Ni4LaB (space group P-31m), Al substituting for B (Al_B), 1 out of 6 by BEEF-vdW -> DOS within ~0.4 eV of EF 0.637 states/eV per atom
Ag2GeS3 (space group Cc) by r2SCAN -> atomic volume 22.2 Å³ per atom [experiment: Ag2GeS3 (Cmc21): volume = 22.06 Å³/atom (diffraction)]